HSE06 gives TlCu3ZnS3 (space group #25) a calculated band gap of 1.63 eV.
GW (G₀W₀@r²SCAN) gives K3Ti2NH3OF15 (space group #1) a calculated band gap of 5.95 eV.
HSE06 gives Cr3W2O15 (space group I-4) a calculated band gap of 3.53 eV.
r2SCAN predicts that Mn2IrAl (space group Cmcm) has a calculated band gap of 0.00 eV.
HSE06 predicts that Sr6TiRu3TaO18 (space group #146) has a calculated band gap of 1.47 eV.
r2SCAN gives Mn2MoSi (space group #225) a calculated band gap of 0.00 eV.
HSE06 gives MgSc2S4 (space group C2/m) a calculated band gap of 2.73 eV. Experimentally, MgSc2S4 (Fd-3m) has a band gap of 3.0 eV (powder, 300 K, optical).
HSE06 gives Gd3InO6 (space group R-3) a calculated band gap of 4.97 eV.
r²SCAN+rVV10 predicts that Cd4TeSe3 (space group P-4m2) has a calculated band gap of 0.89 eV.
GW (G₀W₀@r²SCAN) gives Li24Zr6O19(O2)5 (space group #1) (start: r²SCAN) a calculated band gap of 5.46 eV.
r²SCAN+rVV10 predicts that Au2ZrOSe4 (space group #11) has a calculated band gap of 0.29 eV.
r²SCANh predicts that Cu2Mn3Te4 (space group #121) has a calculated band gap of 1.97 eV.
r2SCAN predicts that CsFeSe2 (space group #15) has a calculated band gap of 1.13 eV.
HSE06 gives KMn2Cu2AsSe2 (space group #99) a calculated band gap of 0.87 eV.
HSE06 predicts that MoB2O6 (space group C2) has a calculated band gap of 4.19 eV.
r²SCAN+rVV10 predicts that BiZn2Mn2AlTe4 (space group R3m) has a calculated band gap of 1.01 eV.
r²SCAN+rVV10 predicts that BiSc2O5 (space group #14) has a calculated band gap of 2.06 eV.
HSE06 predicts that SrSb2B2O7 (space group #155) has a calculated band gap of 3.38 eV.
HSE06 gives Suzuki phase Li6MgF8 a calculated band gap of 10.96 eV.
HSE06 predicts that infinite-layer CaCuO2 has a calculated band gap of 2.37 eV. Measurements on it find a band gap of 1.5 eV.
r2SCAN gives Sn2Si (space group #11) (remark: without spin-orbit coupling) a calculated band gap of 0.00 eV.
r²SCAN+rVV10 gives MoTe (space group #176) (treated as non-magnetic) a calculated band gap of 0.00 eV.
r2SCAN gives W2MoN3 (space group P-62m) a calculated band gap of 0.00 eV.
r2SCAN gives CaMg2Te3 (space group #36) a calculated band gap of 3.19 eV.
r²SCAN+rVV10 gives MnSc2HfSe6 (space group #163) a calculated band gap of 1.07 eV.
r²SCAN+rVV10 predicts that ZnGe2P2 (space group #5) has a calculated band gap of 0.66 eV.
HSE06 predicts that K6MgSi8 (space group #205) has a calculated band gap of 2.59 eV.
HSE06 gives Hf2ON2 (space group #15) a calculated band gap of 3.24 eV.
HSE06 predicts that B-tantalum(V) oxide has a calculated band gap of 4.77 eV. Experiment gives Ta2O5 (phase not stated) a band gap of 4.0 eV.
r2SCAN gives LiSm2YTe5 (space group #70) (remark: 4f levels left out) a calculated band gap of 0.98 eV.
r2SCAN gives Cu3Au-type CrPt3 a calculated band gap of 0.00 eV.
vdW-DF-cx gives Ge4Te3S (space group #160) a calculated band gap of 0.11 eV.